## PbMnF<sub>6</sub> in P-1, in the unit cell of MnSnF<sub>6</sub>
PBEsol results
remark: doubtful
conduction-band effective mass: 1.53 mₑ

## ZnTa in P4/nmm
r2SCAN results
mass per unit volume: 12.33 g cm⁻³
mean NN distance: 2.755 Å
a: 3.410 Å
c-axis lattice parameter: 5.705 Å
⟨d⟩ from the Zn site to its 14 NNs: 2.986 Å

## VBi<sub>2</sub>AsO<sub>8</sub> in I-4, in the unit cell of Y<sub>2</sub>VAsO<sub>8</sub>
TASK results
theoretical band gap: 2.7 eV

## HfSi<sub>3</sub>C<sub>4</sub> in Amm2, Pm-ordered
PBEsol results
lowest photon energy hν with α ≥ 10 μm⁻¹: 2.550 eV
reflectance R at λ = 589 nm: 32.92 %
refractive index at 589 nm: 3.681
extinction coefficient at 589 nm: 0.198
refractive index at 193 nm: 2.441
extinction coefficient at 193 nm: 2.318

## NiCa<sub>2</sub>N<sub>2</sub> in C2/m, +1% uniaxial strain parallel to [010]
HSE06 results
cell volume per atom: 15 A^3/atom
observed: unstrained NiCa2N2 (I4/mmm): volume 15.56 Å³/atom (297 K, diffraction)

## ordered Hf<sub>0.5</sub>Zr<sub>0.5</sub>Ag<sub>4</sub> in C2/m, +3.6% uniaxial strain parallel to [100]
r2SCAN results
density of states within about 0.2 eV of the Fermi energy: 0.404 states/eV per atom
applied uniaxial stress (σ > 0 for tension): 3.264 GPa

## C5H12Te4 in I-4
r2SCAN+rVV10 results
mass per unit volume: 3.176 g cm⁻³
mean NN distance: 1.333 Å
a: 8.651 Å
mean first-shell distance ⟨R⟩ for the Te site: 1.671 Å

## OsAs<sub>6</sub>O<sub>12</sub> in R-3
optPBE-vdW results
density of states within about 0.4 eV of the Fermi energy: 0.217 states/eV per atom
spin polarisation in the vicinity of the Fermi level: 52.89 %
maximum local spin moment: 1.273 Bohr magnetons